First-principles data

crystal	symmetry	system	functional	remark	result	lab value
Pb8SSe7	Pmmm	neutral S-on-Se antisite (site 2 of 4), 32-atom cell	revM11	-	calculated maximum gap around the Fermi energy 5.607 eV; calculated energy gap between occupied and unoccupied states 5.607 eV	-
BeCdSe$_{2}$	I-42d	-	PBEsol	-	calculated maximum gap around the Fermi energy 1.767 eV; calculated energy gap between occupied and unoccupied states 1.767 eV	-
SrCaNI	P6$_{3}$mc	-	r²SCANh	-	calculated maximum gap around the Fermi energy 3.196 eV; calculated energy gap between occupied and unoccupied states 3.196 eV	-
In$_{3}$GaPAs$_{3}$	P1	neutral V$_{In}$ (next to 2 As and 2 P), 32 atoms/cell	TPSS	-	calculated maximum gap around the Fermi energy 0.275 eV; calculated energy gap between occupied and unoccupied states 0.000 eV	-
Al3P2Sb	P-4m2	neutral Al vacancy (site 4 of 4), 48-atom cell	HSE06	-	calculated maximum gap around the Fermi energy 0.277 eV; calculated energy gap between occupied and unoccupied states 0.000 eV	-
Ga$_{7}$Te$_{10}$	R32	In$_{Ga}$ (site 1 of 3), 1 in every 14 substituted	DD-r²SCANH	-	calculated maximum gap around the Fermi energy 1.706 eV; calculated energy gap between occupied and unoccupied states 1.706 eV	-
RbNaPtAs$_{2}$	Cmcm	Si$_{As}$, 1 in every 16 substituted	HSE06	-	calculated maximum gap around the Fermi energy 0.426 eV; calculated energy gap between occupied and unoccupied states 0.000 eV	-
LiNbO3-type ZnTiO3	R3c	Sc substituting for Zn, 1 in 8	HSE06	-	calculated maximum gap around the Fermi energy 4.345 eV; calculated energy gap between occupied and unoccupied states 0.000 eV	undoped ZnTiO3 (R-3): band gap 3.1 eV
Mg2SiO4	Cmc21	B substituting for Si, 1 in 6	HSE06	-	calculated maximum gap around the Fermi energy 3.767 eV; calculated energy gap between occupied and unoccupied states 2.636 eV; net magnetic moment of the simulation cell (spin only) 1 Bohr magnetons; maximum local spin moment 0.633 Bohr magnetons	undoped Mg2SiO4 (forsterite, Pnma): band gap 8.7 eV (300 K, normal-incidence specular reflectance)
CoPS	P213	Cl substituting for S, 1 in 8	r2SCAN	-	calculated maximum gap around the Fermi energy 1.206 eV; calculated energy gap between occupied and unoccupied states 0.000 eV	undoped CoPS (pyrite-type derivative, tetragonal): band gap 0.4 eV (298 K)
ZnSiO$_{3}$	R3m	-	DSH	-	calculated maximum gap around the Fermi energy 5.198 eV; calculated energy gap between occupied and unoccupied states 5.198 eV	-
Ca2AgBiSe4	P2/m	neutral Ca vacancy (site 2 of 2), 32-atom cell	PBEsol	doubtful: the moment doesn't fit the electron count, so bands are partly filled on this k-mesh	calculated maximum gap around the Fermi energy 0.426 eV; calculated energy gap between occupied and unoccupied states 0.000 eV	-
Mg3Zn3S4Te2	P3m1	Se substituting for S (site 2 of 4), 1 in 12	HSE06	-	calculated maximum gap around the Fermi energy 1.169 eV; calculated energy gap between occupied and unoccupied states 1.169 eV	-
ZnTe	P6$_{4}$22	Si$_{Zn}$, x_Si = 8.33%	B3PW91	-	calculated maximum gap around the Fermi energy 1.267 eV; calculated energy gap between occupied and unoccupied states 1.267 eV	undoped ZnTe (phase not stated): band gap 2.26 eV (300 K, direct; zincblende and wurtzite not distinguished)
Ga$_{8}$As$_{7}$Sb	Pm	-	GW (G0W0 from HSE06)	-	calculated maximum gap around the Fermi energy 1.157 eV; calculated energy gap between occupied and unoccupied states 1.157 eV	-
Hf$_{2}$Pt$_{2}$InSb	Fdd2	neutral Li$_{i}$, 24 atoms/cell	r2SCAN	-	calculated maximum gap around the Fermi energy 1.050 eV; calculated energy gap between occupied and unoccupied states 0.000 eV	-
Ga$_{7}$AlP$_{7}$As	Cm	N$_{P}$ (site 1 of 7), 1 in every 14 substituted	HSE06	-	calculated maximum gap around the Fermi energy 1.176 eV; calculated energy gap between occupied and unoccupied states 1.176 eV	-
Ca$_{2}$VO$_{3}$	Immm	neutral Vac$_{O}$ (site 1 of 2), 36 atoms/cell	DD-RSH-CAM	-	calculated maximum gap around the Fermi energy 3.037 eV; calculated energy gap between occupied and unoccupied states 3.037 eV; net magnetic moment of the simulation cell (spin only) 0.000 Bohr magnetons; maximum local spin moment 2.506 Bohr magnetons	-
Zn$_{4}$S$_{3}$Se	Pmc2$_{1}$	Ga$_{Zn}$ (site 2 of 4), 1 in every 16 substituted	CAM-B3LYP	-	calculated maximum gap around the Fermi energy 2.301 eV; calculated energy gap between occupied and unoccupied states 0.000 eV	-
HgCN2	P21/c	Zn substituting for Hg, 12.5% Zn	HSE06	-	calculated maximum gap around the Fermi energy 3.017 eV; calculated energy gap between occupied and unoccupied states 3.017 eV	-
pseudolyonsite (Cu$_{3}$V$_{2}$O$_{8}$)	-	Ag$_{Cu}$ (site 2 of 2), 1 in every 6 substituted	HSE06	not the ground state; doubtful	calculated maximum gap around the Fermi energy 2.000 eV	undoped Cu3V2O8 (phase not stated): band gap 2.0 eV (indirect)
InGeS$_{3}$	-	Zn$_{In}$ in a sheet, 1 in every 8 substituted	HSE06	doubtful: the k-mesh, or the interpolation on it, may be too coarse	calculated maximum gap around the Fermi energy 2.252 eV	-
YCrO$_{4}$F	C2/m	neutral V$_{O}$ (site 1 of 3), 28 atoms/cell	LC-ωPBE	-	calculated maximum gap around the Fermi energy 8.183 eV; calculated energy gap between occupied and unoccupied states 8.183 eV; net magnetic moment of the simulation cell (spin only) 2 Bohr magnetons; maximum local spin moment 1.928 Bohr magnetons	-
BaAl2O4	P6322	Zn substituting for Al, 1 in 12	HSE06	-	calculated maximum gap around the Fermi energy 4.886 eV; calculated energy gap between occupied and unoccupied states 0.000 eV; net magnetic moment of the simulation cell (spin only) 1 Bohr magnetons; maximum local spin moment 0.187 Bohr magnetons	BaAl2O4 (P63): optical gap 6.5 eV (roughly, at 10 K, by ultraviolet excitation spectroscopy, on a powder)